Crystal	Symmetry	System	experiment	Method	Result
γ-MoC	P-6m2	-	density 8.65 g/cm³ (γ, hexagonal), a = 2.9, c = 2.82 Å (γ, WC type, phase in sintered diamond-Mo composite, X-ray diffraction)	DFT (PBEsol)	ρ_calc 8.809 g/cm3; nearest-neighbor distance averaged over all atoms 2.182 Å; cell length a 2.893 Å; c lattice constant 2.808 Å; avg. NN distance at the C site (6 neighbors) 2.182 Å
zinc-blende AlAs	#216	-1.2% [110] uniaxial strain	unstrained AlAs (zincblende, F-43m): density 3.76 g/cm³ (calculated from lattice parameter)	DFT (PBEsol)	ρ_calc 3.706 g/cm3; nearest-neighbor distance averaged over all atoms 2.453 Å; shortest As nearest-neighbour distance 2.453 Å; longest As bond length in the first coordination shell 2.461 Å; average lateral strain 0.308 %
rock-salt ScP	Fm-3m	-	density 3.28 g/cm³ (X-ray), a = 5.312 Å (X-ray diffraction)	DFT (PBEsol)	ρ_calc 3.487 g/cm3; nearest-neighbor distance averaged over all atoms 2.625 Å; cell length a 5.249 Å; avg. NN distance at the P site (6 neighbors) 2.625 Å
stishovite (SiO2)	P42/mnm	-	density 4.3 g/cm³ (stishovite, approximate), a = 4.18, c = 2.667 Å (stishovite)	DFT (PBEsol)	ρ_calc 4.228 g/cm3; nearest-neighbor distance averaged over all atoms 1.768 Å; cell length a 4.194 Å; c lattice constant 2.683 Å; shortest Si nearest-neighbor distance 1.768 Å
cubic ZnSe	-	+1.5% isotropic strain within the (001) plane	unstrained ZnSe (cubic, F-43m): density 5.262 g/cm³ (single crystal, 298 K)	DFT (PBEsol)	ρ_calc 5.289 g/cm3; nearest-neighbor distance averaged over all atoms 2.451 Å; shortest Se nearest-neighbour distance 2.451 Å; longest Se bond length in the first coordination shell 2.451 Å; out-of-plane strain normal to (001) -1.815 %
MoPt	Pmma	-	a = 4.475, b = 2.729, c = 4.914 Å (on the paper's own axes); MoPt (phase not stated): density 15.7 g/cm³ (approximate)	DFT (PBEsol)	ρ_calc 16.25 g/cm3; nearest-neighbor distance averaged over all atoms 2.718 Å; cell length a 4.455 Å; b-axis length 2.718 Å; c lattice constant 4.913 Å; avg. NN distance at the Pt site (12 neighbors) 2.761 Å
NaCl-type ScSe	-	-	a = 5.398 Å (NaCl type, 298 K)	DFT (PBEsol)	ρ_calc 5.222 g/cm3; nearest-neighbor distance averaged over all atoms 2.701 Å; cell length a 5.402 Å; avg. NN distance at the Sc site (6 neighbors) 2.701 Å
TaTiSi	P3m1	-	-	DFT (PBEsol)	ρ_calc 8.778 g/cm3; nearest-neighbor distance averaged over all atoms 2.685 Å; cell length a 2.949 Å; c lattice constant 6.453 Å; avg. NN distance at the Ti site (6 neighbors) 2.768 Å
antifluorite Na2Se	-	+1% isotropic strain within the (001) plane	unstrained Na2Se (C1, Fm-3m): density 2.625 g/cm³	DFT (PBEsol)	ρ_calc 2.627 g/cm3; nearest-neighbor distance averaged over all atoms 2.949 Å; shortest Na nearest-neighbour distance 2.949 Å; longest Na bond length in the first coordination shell 2.949 Å; out-of-plane strain normal to (001) -0.645 %
TaWMoN3	P3m1	-	-	DFT (PBEsol)	ρ_calc 13.63 g/cm3; nearest-neighbor distance averaged over all atoms 2.174 Å; cell length a 2.878 Å; c lattice constant 8.542 Å; avg. NN distance at the N site (6 neighbors) 2.188 Å
ZnCS3	#167	-	-	r2SCAN meta-GGA	ρ_calc 3.344 g/cm3; nearest-neighbor distance averaged over all atoms 1.868 Å; cell length a 5.751 Å; c lattice constant 18.06 Å; average distance from the S site to its first coordination shell 1.702 Å
NbAs	#194	-	NbAs (tetragonal, I41md): density 7.93 g/cm³	DFT (PBEsol)	ρ_calc 8.046 g/cm3; nearest-neighbor distance averaged over all atoms 2.619 Å; cell length a 3.389 Å; c lattice constant 6.966 Å; avg. NN distance at the As site (6 neighbors) 2.619 Å
CdZn	Fd-3m	-	-	r2SCAN meta-GGA	ρ_calc 7.950 g/cm3; nearest-neighbor distance averaged over all atoms 2.889 Å; cell length a 6.673 Å; avg. NN distance at the Cd site (8 neighbors) 2.889 Å
cubic GaP	-	+1.6% isotropic strain within the (001) plane	unstrained GaP (zinc blende, F-43m): density 4.138 g/cm³	DFT (PBEsol)	ρ_calc 4.095 g/cm3; nearest-neighbor distance averaged over all atoms 2.368 Å; shortest Ga nearest-neighbour distance 2.368 Å; longest Ga bond length in the first coordination shell 2.368 Å; out-of-plane strain normal to (001) -1.448 %
BiAgMg	#216	-	-	DFT (PBEsol)	ρ_calc 7.762 g/cm3; nearest-neighbor distance averaged over all atoms 2.872 Å; cell length a 6.634 Å; avg. NN distance at the Bi site (4 neighbors) 2.872 Å
Zn2PbS2Se	#119	-	-	DFT (PBEsol)	ρ_calc 5.395 g/cm3; nearest-neighbor distance averaged over all atoms 2.446 Å; cell length a 4.014 Å; c lattice constant 18.38 Å; avg. NN distance at the Pb site (4 neighbors) 2.812 Å
ordered Ta0.5Nb0.5P	#123	-	-	r2SCAN meta-GGA	ρ_calc 8.637 g/cm3; nearest-neighbor distance averaged over all atoms 2.525 Å; cell length a 3.571 Å; c lattice constant 5.064 Å; avg. NN distance at the P site (6 neighbors) 2.527 Å
MgPb2Se2Te	#139	-	-	r2SCAN meta-GGA	ρ_calc 7.059 g/cm3; nearest-neighbor distance averaged over all atoms 2.920 Å; cell length a 4.323 Å; c lattice constant 18.23 Å; avg. NN distance at the Mg site (6 neighbors) 2.962 Å
zinc-blende CdTe	F-43m	+1.5% biaxial strain in the (001) plane	unstrained CdTe (F-43m): density 5.84 g/cm³	DFT (PBEsol)	ρ_calc 5.771 g/cm3; nearest-neighbor distance averaged over all atoms 2.821 Å; shortest Te nearest-neighbour distance 2.821 Å; longest Te bond length in the first coordination shell 2.821 Å; out-of-plane strain normal to (001) -2.054 %
Mg2FeF6	Fm-3m	-	-	r2SCAN meta-GGA	ρ_calc 3.525 g/cm3; nearest-neighbor distance averaged over all atoms 2.081 Å; cell length a 7.439 Å; average distance from the F site to its first coordination shell 1.924 Å
body-centered tetragonal In	-	under 1 GPa pressure	In (face-centred tetragonal, I4/mmm) at ambient pressure: density 7.31 g/cm³ (293 K)	DFT (PBEsol)	ρ_calc 7.610 g/cm3; nearest-neighbor distance averaged over all atoms 3.258 Å; (V − V_0)/V_0 -2.121 %
ordered Cd0.5Zn0.5O	#141	-	-	r2SCAN meta-GGA	ρ_calc 7.525 g/cm3; nearest-neighbor distance averaged over all atoms 2.096 Å; cell length a 4.580 Å; c lattice constant 8.829 Å; avg. NN distance at the Cd site (6 neighbors) 2.326 Å
chalcopyrite GaCuTe2	#122	-	density 5.99 g/cm³ (chalcopyrite), a = 6.013, c = 11.92 Å (chalcopyrite)	DFT (PBEsol)	ρ_calc 6.014 g/cm3; nearest-neighbor distance averaged over all atoms 2.568 Å; cell length a 5.989 Å; c lattice constant 11.96 Å; mean separation ⟨d⟩ between copper and its 4 closest neighbors 2.543 Å
3R-AlCuO2	-	-	density 5.104 g/cm³ (rhombohedral, X-ray), a = 2.86, c = 16.95 Å (delafossite)	DFT (PBEsol)	ρ_calc 5.124 g/cm3; nearest-neighbor distance averaged over all atoms 1.869 Å; cell length a 2.851 Å; c lattice constant 16.93 Å; avg. NN distance at the Al site (6 neighbors) 1.908 Å
AlCoRhHf	#99	-	-	DFT (PBEsol)	ρ_calc 10.70 g/cm3; nearest-neighbor distance averaged over all atoms 2.611 Å; cell length a 3.115 Å; c lattice constant 5.874 Å; avg. NN distance at the Hf site (14 neighbors) 2.847 Å
YSi2	#191	-	density 4.265 g/cm³ (hexagonal, X-ray), a = 3.85, c = 4.14 Å (AlB2 type)	r2SCAN meta-GGA	ρ_calc 4.199 g/cm3; nearest-neighbor distance averaged over all atoms 2.596 Å; cell length a 4.073 Å; c lattice constant 3.994 Å; avg. NN distance at the Si site (3 neighbors) 2.351 Å
Pt3Ir	P-6m2	-	-	DFT (PBEsol)	ρ_calc 21.69 g/cm3; nearest-neighbor distance averaged over all atoms 2.734 Å; cell length a 2.734 Å; c lattice constant 9.195 Å; avg. NN distance at the Pt site (12 neighbors) 2.769 Å
Hf2CN	#123	-	-	DFT (PBEsol)	ρ_calc 13.52 g/cm3; nearest-neighbor distance averaged over all atoms 2.274 Å; cell length a 3.216 Å; c lattice constant 4.550 Å; avg. NN distance at the Hf site (6 neighbors) 2.274 Å
AuCu3-type Pd3La	-	-	a = 4.234 Å (diffraction)	DFT (PBEsol)	ρ_calc 10.63 g/cm3; nearest-neighbor distance averaged over all atoms 2.935 Å; cell length a 4.151 Å; avg. NN distance at the Pd site (12 neighbors) 2.935 Å
W2TaAg	#35	-	-	DFT (PBEsol)	ρ_calc 16.67 g/cm3; nearest-neighbor distance averaged over all atoms 2.720 Å; cell length a 3.191 Å; b-axis length 4.451 Å; c lattice constant 9.210 Å; avg. NN distance at the Ag site (14 neighbors) 2.984 Å
B1 LiF	-	-	density 2.64 g/cm³ (cubic, 298 K), a = 4.02 Å	DFT (PBEsol)	ρ_calc 2.686 g/cm3; nearest-neighbor distance averaged over all atoms 2.001 Å; cell length a 4.003 Å; avg. NN distance at the F site (6 neighbors) 2.001 Å
BeCuS2	P-4m2	-	-	DFT (PBEsol)	ρ_calc 3.681 g/cm3; nearest-neighbor distance averaged over all atoms 2.125 Å; cell length a 3.411 Å; c lattice constant 5.299 Å; avg. NN distance at the Cu site (4 neighbors) 2.236 Å